DFT results

Compound, Space group, System, expt., Theory, Result
Zr3Ru2OsB3, P2/m, (201) facet, -, DFT (r2SCAN), E_vac − E_F 4.17 eV
BaCu2TiS4, Ama2, -, -, r²SCAN+rVV10, volume per atom 21.7 A^3/atom
Y5Ge4Te, Pmmn, -, -, DFT-PBEsol, volume per atom 23.2 A^3/atom
ScHfFe3Al, P63mc, -, -, DFT (r2SCAN), calculated E_gap 0.00 eV
La4AcNi2Pd2In, P2/m, -, -, DFT (r2SCAN), formation energy -0.54 eV per atom
Sb2S3, R-3m, -, Sb2S3 (Pnma): volume = 24.16 Å³/atom (diffraction), r²SCAN+rVV10, volume per atom 24.4 A^3/atom
TaMoC, P31m, Cu as a dilute alloying solute, -, DFT (r2SCAN), solution energy of Cu 1.40 eV; solution energy of Cu referenced to its chemical potential at saturation 1.40 eV; Cu solute misfit volume ΔV -3.1 Å3; ΔH_sol(saturation) − ΔH_sol(elemental reference) 0.00 eV
CaBi2O(BO3)2, Pnma, -, -, a fit to the RPA's screening (on r²SCAN's bands), inverse screening length 1.35 Å⁻¹